| crystal | symmetry | system | measured | functional | remark | result |
|---|---|---|---|---|---|---|
| U2PtC2 | I4/mmm | - | - | PBEsol | - | mean density of states in a window of roughly ±0.2 eV centred on EF 1.770 states/eV per atom; spin polarization near EF 65.64 %; highest spin moment of any atom 0.865 μ_B |
| ordered In0.6Ga0.4P0.4Sb0.6 | C2 | - | - | PET-MAD-S 1.6 (machine-learned potential) | - | formation energy per atom -0.28 eV per atom |
| Ag3TeS3F | R3m | - | - | PBEsol | - | density 5.154 g/cc; average distance from each atom to its closest neighbor 2.374 Å; lattice parameter a 7.525 Å; c lattice constant 11.16 Å; average distance from the Ag site to its 4 nearest neighbors 2.435 Å |
| Mg3WN4 | C2/m | +1% biaxial strain parallel to (001) | - | mTASK | - | calculated minimum direct energy gap 3.647 eV |
| GeTe3 | P4/mmm | - | - | r2SCAN | doubtful | mean density of states in a window of roughly ±0.2 eV centred on EF 0.377 states/eV per atom; mean Fermi speed 11.27 10⁵ m/s |
| BaSrRhH5 | Imm2 | +1.2% uniaxial strain along [100] | - | SevenNet-l3i5 (machine-learned potential) | - | energy difference ΔE with respect to the unstrained lattice 0.286 meV atom⁻¹; σ (uniaxial, tension positive) 0.505 GPa |
| FePd | R-3m | - | - | PBEsol | - | min. optical phonon freq. at Γ (imag. as negative) 119.1 cm⁻¹ |
| A15 Mo3Al | Pm-3n | - | - | MN12-SX | - | mean density of states in a window of roughly ±0.2 eV centred on EF 0.361 states/eV per atom |
| CuMoO4 | Cmcm | - | - | HSE03 | - | calculated band gap 3.17 eV |
| B1 AlN | - | uniaxial strain ∥ [110]: -1% | unstrained AlN (P63mc): volume 10.43 Å³/atom (diffraction) | r2SCAN | - | atomic volume 8.1 Å³/atom |
| rock-salt TiC | - | - | - | PBEsol | - | mean density of states in a window of roughly ±0.2 eV centred on EF 0.149 states/eV per atom; mean Fermi speed 5.619 10⁵ m/s |
| SrAlO3 | Pm-3m | fixed SrFeO3 cell | - | r2SCAN | - | average distance from each atom to its closest neighbor 2.074 Å; average distance from the Al site to its 6 nearest neighbors 1.915 Å |
| TiPtO4 | C2/m | - | - | rev-vdW-DF2 | doubtful | electron effective mass 2.33 m_e |
| SbN9 | R-3 | under 0.5 GPa pressure | - | evGW0@r2SCAN | - | photon energy at which the absorption coefficient reaches 10 μm⁻¹ 5.820 eV; reflectance at 589 nm 11.54 %; optical constant n at 589 nm 2.029; extinction coefficient κ (λ = 589 nm) 0.000; optical constant n at 193 nm 3.611; extinction coefficient κ (λ = 193 nm) 0.919 |
| Sn3HfO8 | C222 | fixed Sn3GeO8 cell | - | vdW-DF2 | doubtful | hole effective mass mh* harmonically averaged over directions 3.550 m_e |
| ordered Ba0.5Sr0.5ZrO3 | Imm2 | uniaxial strain ∥ [100]: -1% | - | PBE0@PBE | - | calculated band gap 6.08 eV |